With rev-vdW-DF2, we obtain for trigonal ordered MoSe0.5Te1.5 in P3m1, trigonal (+1.6% axial strain along [0001] at fixed cross-section) a computed lowest direct band-gap energy E_dir of 0.846 eV.

Experiment gives LaScO3 (Pnma) a band gap of 6.0 eV (onset of optical conductivity). With GW (G0W0 from PBE), we obtain for trigonal lanthanum scandium oxide in P3m1, trigonal a computed lowest direct band-gap energy E_dir of 5.677 eV.

With revPBE, we obtain for GeTiO4 in F-43m a computed lowest direct band-gap energy E_dir of 4.347 eV.

Experiment gives RbI (rocksalt, Fm-3m) at ambient pressure a band gap of 6.1 eV. Calculations on rock-salt RbI in Fm-3m (at 0.5 GPa) with HSE06@PBE yield a computed lowest direct band-gap energy E_dir of 4.826 eV.